- rhombohedral Si₅Ge₄Sn in R3m, +0.8% equibiaxial strain in (0001): DFT (PBE) DOS near E_F (about ±0.2 eV) 0.074 states/eV per atom, strain energy 1.211 meV per atom, mean in-plane stress σ_∥ (positive = tensile) 1.195 GPa
- VSnSe₄, isolated sheet, in-plane uniaxial ε = -1%, ⊥ shortest lattice translation: DFT (PBEsol) work function Φ 5.39 eV
- rhombohedral Ag₂TaNbO₆ in R3: SevenNet-0 (machine-learned potential) VRH shear modulus G 19.16 GPa, Hill-averaged Young's modulus 54.66 GPa, elastic stiffness constant C11 176.3 GPa, elastic stiffness constant C12 112.6 GPa, elastic stiffness constant C13 90.99 GPa, elastic stiffness constant C33 174.7 GPa
- orthorhombic YScAlN₃ in Imm2: DFT (PBEsol) a 3.142 Å, b lattice parameter 4.629 Å, c 9.438 Å, density 4.909 g cm⁻³, mean nearest-neighbour distance 2.153 Å, shortest bond length from N to its first coordination sphere 2.079 Å
- hexagonal Zr₂Fe₃Ge in P6₃/mmc: DFT-LDA a 4.913 Å, c 7.905 Å, density 8.494 g cm⁻³, mean nearest-neighbour distance 2.537 Å, shortest bond length from Ge to its first coordination sphere 2.468 Å, maximum first-shell Ge–neighbour separation r_max 2.468 Å; vs experimental value: a = 5.02, c = 8.169 Å (MgZn2 type)
- orthorhombic TiHf in Pmm2, uniaxial strain ε = -1% along [100]: PET-OMat-S (machine-learned potential) volume per atom 19.7 Å3/atom
- orthorhombic Ca₃La₃Sn₂ in Pmmm, -3% equibiaxial strain in (001): PET-MAD-S 1.6 (machine-learned potential) strain energy 13.56 meV per atom, mean in-plane stress σ_∥ (positive = tensile) -2.427 GPa
- RbC8 in P6/mmm, -1% biaxial strain in the (0001) plane: PBE+D3 (remark: doubtful) strain energy 5.554 meV per atom
- NaSbO3 in P4/mbm: MACE-MPA-0 (machine-learned potential) lowest q = 0 optical phonon frequency ν_opt (minus sign if imaginary) 83.03 cm^-1
- trigonal Sr₂CaO₃ in P3̄m1, +2.4% equibiaxial strain in (0001): SevenNet-0 (machine-learned potential) (remark: without LO-TO splitting) top zone-centre optical mode 400 cm^-1
- monoclinic PdNiGeSi in Pm: DFT (PBEsol) a 5.466 Å, b lattice parameter 3.421 Å, c 5.928 Å, density 7.965 g cm⁻³, mean nearest-neighbour distance 2.358 Å, interaxial angle β in the conventional cell 90.40 °
- trigonal Ge₂SbGaSe₅ in P3m1: r²SCAN+rVV10 (remark: doubtful: the gap is so narrow that the bands may be crossed or inverted) calculated lowest direct band-gap energy E_dir 0.467 eV
- LaMg2Al3 in P6/mmm: DFT (PBEsol) DOS near E_F (about ±0.2 eV) 0.462 states/eV per atom, VRH shear modulus G 40.30 GPa, Hill-averaged Young's modulus 98.68 GPa, elastic stiffness constant C11 109.0 GPa, elastic stiffness constant C12 34.40 GPa, elastic stiffness constant C13 30.11 GPa
- rhombohedral In₄Ga₃As₇ in R3m: DFT (PBE) volume per atom 27.1 Å3/atom
- Ru2N in R-3m, on the lattice of Mo2N: WC calculated E_g 0.00 eV
- monoclinic Hf₂ZrS₆ in C2/m, -1% equibiaxial strain in (001): DFT-LDA calculated E_g 0.55 eV
- cubic TiMoRe₂ in Fm3̄m, -3% equibiaxial strain in (110): DFT (PBE) lowest q = 0 optical phonon frequency ν_opt (minus sign if imaginary) 172.8 cm^-1
- HgZn5S6 in P3m1: PET-OMat-S (machine-learned potential) VRH shear modulus G 30.02 GPa, Hill-averaged Young's modulus 78.08 GPa, elastic stiffness constant C11 104.1 GPa, elastic stiffness constant C12 47.54 GPa, elastic stiffness constant C13 39.19 GPa, elastic stiffness constant C33 127.7 GPa
- monoclinic Cs₂BiVO₄ in C2: r2SCAN meta-GGA (remark: doubtful: it includes the strain energy of another functional's geometry) ΔE_f -1.76 eV atom⁻¹
- tetragonal Li₂TaNbO₆ in P4/m: PET-OMat-S (machine-learned potential) lowest q = 0 optical phonon frequency ν_opt (minus sign if imaginary) -197.2 cm^-1
- YTe₂I₂, isolated sheet: PET-OMat-S (machine-learned potential) (remark: without LO-TO splitting) top zone-centre optical mode 215 cm^-1
- cubic TiNbRu₂ in Fm3̄m, under 15 GPa pressure: r2SCAN meta-GGA lowest q = 0 optical phonon frequency ν_opt (minus sign if imaginary) 206.3 cm^-1
- cubic Mg₃CdO₄ in Pm3̄m, -0.5% equibiaxial strain in (111): r2SCAN meta-GGA strain energy 1.062 meV per atom, mean in-plane stress σ_∥ (positive = tensile) -1.727 GPa
- Sb2Si2O7 in Fd-3m: r2SCAN meta-GGA electron effective mass 0.39 m_e
- cubic Pt₂BeAg in Fm3̄m: SevenNet-0 (machine-learned potential) volume per atom 14.8 Å3/atom
- orthorhombic NiAuSn₈ in C222, +2.4% equibiaxial strain in (100): SevenNet-l3i5 (machine-learned potential) volume per atom 25.2 Å3/atom
- rhombohedral Ti₄C₃ in R3m: DFT-LDA DOS near E_F (about ±0.2 eV) 0.391 states/eV per atom
- MgCd3S2Se2 in Amm2, +2.4% biaxial strain in the (010) plane: r2SCAN meta-GGA hole effective mass m_h* harmonically averaged over directions 0.376 m_e
- hexagonal zinc telluride in P6₃mc: GW (G₀W₀@PBE) calculated lowest direct band-gap energy E_dir 1.942 eV; vs experimental value: ZnTe (P63mc): band gap 2.3 eV (nanostructure, micro-photoluminescence of single nanowires at room temperature)
- trigonal NiZnInAs in P3m1: DFT-LDA DOS near E_F (about ±0.2 eV) 0.442 states/eV per atom, mean Fermi velocity ⟨v_F⟩ 6.604 10⁵ m/s
- trigonal InGaAl₂N₄ in P3m1, +3% strain along the [0001] axis, no transverse cell relaxation: PBE0@PBE calculated E_g 2.65 eV
- tetragonal CdLaScO₄ in I4mm: DFT (PBEsol) ΔE_f -2.28 eV atom⁻¹